Rb2CaH4 in I4/mmm
functional: DFT (r2SCAN)
mean atomic volume: 21.2 Å^3/atom
experiment: volume = 21.57 Å³/atom (diffraction)

olivine-type Ca2SnS4
functional: r²SCAN+rVV10
compression modulus: 44 GPa

TiTe in P6_3/mmc, no. 194
functional: DFT (r2SCAN)
remark: the magnetic order is undecided
largest atomic magnetic moment: 1.33 μ_B
magnetisation μ_0M: 0.00 T
magnitude of the spin polarization at the Fermi level: 0.00 %

HfSnB in R-3m, no. 166
functional: DFT (r2SCAN)
mean atomic volume: 16.6 Å^3/atom